compound  symmetry  functional  cell volume per atom [Å^3/atom]  lab value
Na2PdCl5  P-1  r2SCAN+rVV10  23.5  -
YNiSi3  Cmmm  r2SCAN+rVV10  16.1  YNiSi3 (Amm2): volume 16.59 Å³/atom (diffraction)